First-principles data

crystal & symmetry & case & experiment & functional & remark & result \\
\hline
Cu2GaAlO4 & P-3m1 & neutral Cu vacancy, 32-atom cell & undoped CuAl0.5Ga0.5O2 (alloy, R-3m): band gap 2.84 eV (optical absorption) & r2SCAN+D3(BJ)-ATM & - & calculated widest gap near the Fermi level 1.601 eV; calculated gap between filled and empty levels 0.000 eV \\
YTi3O6 & R3 & - & - & optB88-vdW & doubtful: it includes the strain energy of another functional's geometry & formation energy -3.45 eV per atom \\
YHf2B6 & R-3m & - & - & PBEsol & - & density of states within about 0.4 eV of the Fermi level 0.172 states/eV per atom; shear modulus (Hill average) 224.7 GPa; Young's modulus (Hill average) 508.5 GPa; highest zone-centre vibration of the computed cell 790.6 cm⁻¹; energy of mixing from YB2 and HfB2 in the P6/mmm structure 19.78 meV/atom; Poisson's ratio (Hill average) 0.132 \\
AlIn2Ga9N12 & P31m & - & - & PET-OMat-S+D3(BJ) (machine-learned potential) & - & formation energy -0.57 eV per atom \\
AlN & F-43m & (110) surface, 4.6 Å film & - & PBEsol & - & mean distance to the nearest neighbour 1.829 Å; distance between the film's outermost nuclei 3.114 Å; shortest distance between two atoms 1.797 Å \\
LiBi2 (010) surface & Cmcm & film thickness 22.9 Å & - & rVV10 & doubtful: it includes the strain energy of another functional's geometry & surface energy 0.42 J/m² \\
Ba3N & P-31m & neutral N vacancy, 24-atom cell & - & r2SCAN & - & mean outward shift of the defect site's first shell of neighbours 0.240 Å; largest shift of a host atom 0.250 Å \\
gamma-TiAl & - & Zr substitutional on Ti (ZrTi), with 6.25% zirconium & - & PBE & - & density of states within about 0.4 eV of the Fermi level 0.861 states/eV per atom \\
TiSiO4 (001) surface & P2_1 & film thickness 4.8 Å & - & r2SCAN & - & ionization potential 6.48 eV \\
NaY2ScS4 (010) surface & C2/m & film thickness 9.7 Å & - & r2SCAN & - & work function 2.46 eV \\
Al2B3As3P2 & Cm & - & - & PBEsol & - & mean distance from P to its nearest neighbour 1.989 Å; mean distance from As to its nearest neighbour 2.102 Å \\
IrNiSi2 & Pmc2_1 & - & - & PET-OMat-S (machine-learned potential) & - & formation energy -0.58 eV per atom \\
In3Ga4P5As2 & Cm & Si substitutional on As (SiAs) (next to 3 Ga and 1 In), 1 of 4 replaced & - & PBE & - & substitution energy 1.46 eV \\
ZnIn2Te4 & I-4 & - & - & PBE & - & formation energy -0.38 eV per atom \\
Ru3Rh & P-6m2 & Au substituting for Ru (next to 12 Ru), under -0.5% of biaxial strain in the (0001) plane, 16.7% Au & - & RPBE & - & density of states within about 0.4 eV of the Fermi level 1.098 states/eV per atom \\
Be (11-20) surface & P6_3/mmc & film thickness 6.8 Å & - & r2SCAN & - & density of states within about 0.2 eV of the Fermi level 0.111 states/eV per atom \\
In & - & slab model of the (001) surface, ~12 Å thick, outermost In replaced by Fe & - & PBE & - & spin polarisation near the Fermi level -51.63 %; largest spin moment on one atom 2.360 μB \\
SrAg2 (110) surface & Imma & film thickness 10.3 Å & - & PBE & - & density of states within about 0.2 eV of the Fermi level 0.463 states/eV per atom \\
LiAgCl2 & R-3m & (11-20) surface, 5.6 Å film & - & PBEsol & - & electron affinity 3.11 eV \\
LuScSbBi & R3m & neutral vacancy on the Lu sublattice (VLu), 28-atom supercell, elemental reference states & - & SevenNet-l3i5 (machine-learned potential) & - & formation energy 2.68 eV \\
CSiO4 & P321 & - & - & SevenNet-l3i5 (machine-learned potential) & - & highest zone-centre vibration of the computed cell 1308 cm⁻¹ \\
Ge2SiN4 & I-42d & In substitutional on Si (InSi), 1 of 4 replaced & - & r2SCAN & - & net spin moment of the cell 0.999 μB; largest spin moment on one atom 0.090 μB \\
YSc2InN4 & C2/m & neutral vacancy on the In sublattice (VIn), 32-atom supercell, elemental reference states & - & vdW-DF-cx & doubtful: it includes the strain energy of another functional's geometry & formation energy 4.70 eV \\
MgCdZnTe3 & P6_3mc & As substitutional on Te (AsTe) (next to 1 Cd and 3 Mg), 1 of 18 replaced & - & PBEsol & - & substitution energy 1.64 eV \\